At the BLYP level, cubic stannous telluride shows a shear modulus (isotropic average) of 23.6 GPa, a Young's modulus (isotropic average) of 57.1 GPa, an isotropic transverse contraction ratio of 0.210, an elastic stiffness coefficient c11 of 86.1 GPa, an elastic stiffness coefficient c12 of 6.2 GPa and an elastic stiffness coefficient c13 of 6.2 GPa. Experimentally, it has a shear modulus of 20.8 GPa (isotropic average of measured elastic constants), a Young's modulus of 51.2 GPa (ultrasonic pulse echo), a Poisson's ratio of 0.267 (isotropic average of measured elastic constants), a C11 of 109.3 GPa (298 K) and a C12 of 7.5 GPa (298 K).
At the r²SCAN+D4 level, beta-GaNi shows a heat of formation of -0.4 eV per atom. Experiment gives it a formation enthalpy of -89.81 kJ/mol (powder, 298 K, direct synthesis calorimetry).
According to revPBE+D3, Pd2MnSn (Fm-3m) has an atomic volume of 16 A^3/atom. When Pd2MnSn (Fm-3m) is measured, the volume is 16.25 Å³/atom (diffraction).
According to PBE0, B1 samarium(II) telluride (4f electrons in the valence) has a calculated energy band gap of 1.1 eV. Measurements on it find a band gap of 0.63 eV.
According to r2SCAN, EuCdGeS4 (Ama2) has a Eu spin moment of 6.82 μ_B.
At the r²SCAN+D3 level, gamma-Ge3N4 (Fd-3m) shows a calculated energy band gap of 2.7 eV.
At the revTPSS level, zinc-blende HgSe (F-43m) shows a TO phonon frequency at Γ of 111 cm-1. In experiments on it, the zone-centre TO phonon is 121 cm⁻¹ (cubic).
At the PBE+D3 level, orthorhombic copper metagermanate shows a cell parameter a of 8.467 angstrom, a b-axis length of 2.980 angstrom and a unit-cell parameter c of 4.883 angstrom. In the lab, it shows a = 8.475, b = 2.943, c = 4.802 Å (on the paper's own axes).
At the vdW-DF-cx level, B21W5 (P63/m) shows an incompressibility of 287 GPa.
At the rev-vdW-DF2 level, α-strontium metatantalate shows a cell parameter a of 11.077 angstrom, a b-axis length of 7.654 angstrom and a unit-cell parameter c of 5.624 angstrom. When it is measured, a = 11.013, b = 7.632, c = 5.621 Å (diffraction, on the paper's own axes).
According to LDA, iseite (Mn2Mo3O8) has an atomic volume of 11 A^3/atom. In experiments on Mn2Mo3O8 (P63mc), the volume is 11.48 Å³/atom (293 K, diffraction).
According to rVV10, cubic barium difluoride (Fm-3m) (remark: without LO-TO splitting) has an ω_max(Γ) of 247 cm-1. In experiments on it, the highest zone-centre phonon is 240.9 cm⁻¹ (fluorite, single crystal, 300 K, Raman spectroscopy).
According to vdW-DF3-opt2, Hg3K2S8Sn2 (Aea2) has a calculated energy band gap of 1.1 eV. Experiment gives it a band gap of 2.39 eV (α, orthorhombic).
According to PBE, CoGe3La (I4mm) has a total magnetic moment per atom of 0.0 Bohr magnetons per atom.
According to B3LYP, MnSO4 (Cmcm) has a cell parameter a of 5.313 angstrom, a b-axis length of 8.225 angstrom and a unit-cell parameter c of 6.944 angstrom. Experimentally, MnSO4 (Cmcm) has a = 5.267, b = 8.046, c = 6.848 Å (diffraction, on the paper's own axes).
At the HSE06 level, CrB-type HfPt shows an atomic volume of 19 A^3/atom. Measurements on HfPt (Pm-3m) find a volume of 16.85 Å³/atom (diffraction).
At the revPBE+D3 level, perovskite KCoF3 (Pm-3m) (remark: the highest of several) shows a LO phonon frequency at Γ of 464 cm-1.
At the BLYP level, As2Mn2Sr (P-3m1) shows a cell parameter a of 4.319 angstrom and a unit-cell parameter c of 7.372 angstrom. Measurements on As2Mn2Sr (P-3m1) find a = 4.296, c = 7.3 Å (trigonal CaAl2Si2-type, 300 K, hexagonal setting, powder XRD Rietveld).
At the vdW-DF-cx level, AsK3Se11Ta2 (Cc) shows a cell parameter a of 14.818 angstrom, a b-axis length of 12.874 angstrom, a unit-cell parameter c of 9.844 angstrom and a β of 99.73 °.
According to r²SCAN0, BaO5Tm2Zn (Pnma) has an ion-clamped dielectric constant of 3.78.
According to DD-RSH-CAM with spin-orbit coupling, ZrW2O8 (zirconium tungstate) (P213) (on the r2SCAN structure) has a calculated energy band gap of 7.2 eV. In the lab, it shows a band gap of 4.0 eV (powder).
According to r²SCAN+rVV10, corrected for spin-orbit coupling, pyrite-type osmium diselenide has a heat of formation of -0.3 eV per atom. Measurements on it find a formation enthalpy of -120.1 kJ/mol, or -0.4149 eV/atom (cubic, 298 K).
According to vdW-DF3-opt2, γ-Si3N4 (Fd-3m) has a heat of formation of -1.1 eV per atom. Experimentally, it has a formation enthalpy of -1.149 eV/atom (powder, oxide melt drop solution calorimetry).
According to LDA, bismuthinite (bismuth sulphide) has an elastic stiffness coefficient c33 of 78.1 GPa, an elastic stiffness coefficient c44 of 36.8 GPa and an elastic stiffness coefficient c66 of 14.9 GPa.
At the vdW-DF-cx level, L12 scandium trialuminide shows an elastic stiffness coefficient c33 of 187 GPa, an elastic stiffness coefficient c44 of 73.5 GPa and an elastic stiffness coefficient c66 of 73.5 GPa.
At the RPBE level, Ni3V2O8 (nickel orthovanadate) (Cmce) shows a heat of formation of -1.5 eV per atom.
At the LDA level, C15 ZrCr2 (Fd-3m) shows an elastic stiffness coefficient c33 of 272 GPa, an elastic stiffness coefficient c44 of 54.6 GPa and an elastic stiffness coefficient c66 of 54.6 GPa.
At the PET-OMATPES (a learned potential that was trained on r²SCAN), at its own relaxed structure and not DFT's level, alpha-uranium disilicide shows an atomic volume of 18 A^3/atom. As measured, it has a volume of 18.14 Å³/atom (diffraction).
According to optB86b-vdW, rhombohedral titanous fluoride (R-3c) has an atomic volume of 15 A^3/atom. Experiment gives it a volume of 14.53 Å³/atom (diffraction).
At the HSE06 level, orthorhombic GeS2 (Fdd2) (remark: it relaxed far from the starting structure) shows a heat of formation of -0.4 eV per atom. Experiment gives GeS2 (P21/c) a formation enthalpy of -125 kJ/mol (at 298 K, by fluorine bomb calorimetry).
At the HSE06 with spin-orbit coupling level, IrSb3 (iridium triantimonide) (Im-3) (on the r2SCAN structure) shows a calculated energy band gap of 0.7 eV.
According to r²SCAN+D4, BeBr2 (beryllium dibromide) (Ibam) has a heat of formation of -1.2 eV per atom. When it is measured, the formation enthalpy is -353.5 kJ/mol (298.15 K).